First-principles data

1. barium calcium silver oxide (BaCa2Ag3O6) (space group C2/m): SevenNet-l3i5 (machine-learned potential) volume 15.6 Å³/atom
2. In3Al3GaP2As5 (space group Cm): r²SCAN volume 24.4 Å³/atom
3. intermetallic AgZn4 (space group Immm): PET-OMat-S (machine-learned potential) volume 15.6 Å³/atom
4. intermetallic Ag8Al (space group I4/mmm): HSE volume 17.4 Å³/atom
5. intermetallic Cu3Au5In (space group Imm2): HISS volume 16.2 Å³/atom
6. intermetallic Ba2Sr6Mg (space group Immm): r²SCAN volume 52.9 Å³/atom
7. intermetallic AgCu2Al4 (space group R-3m): PET-OMAD-S (machine-learned potential) volume 14.7 Å³/atom
8. intermetallic Nb2VCr (space group C2): GGA-PBEsol volume 14.8 Å³/atom
9. intermetallic Au4Ag3CdIn (space group Cm): HSE volume 18.2 Å³/atom
10. TiRhAs (space group F-43m): GGA-PBEsol volume 16.5 Å³/atom; vs lab value: TiRhAs (Pnma): volume 14.88 Å³/atom (diffraction)
11. potassium sodium palladium arsenide (KNaPdAs2) (space group Cmcm): r²SCAN volume 24.5 Å³/atom
12. tantalum niobium carbide (TaNbC2) (space group I4_1/amd): PET-OMAD-S (machine-learned potential) volume 11.0 Å³/atom
13. intermetallic Zr4PtCu (space group I422): EAM (force field) volume 19.6 Å³/atom
14. intermetallic CaY2Cu (space group P4/mmm): GGA-PBEsol volume 27.8 Å³/atom
15. intermetallic ZrTiPt10 (space group C2/m): GGA-PBEsol volume 15.3 Å³/atom
16. orthorhombic bismuth metasilicate (space group Cmc2_1): MACE-MPA-0 (machine-learned potential) volume 14.6 Å³/atom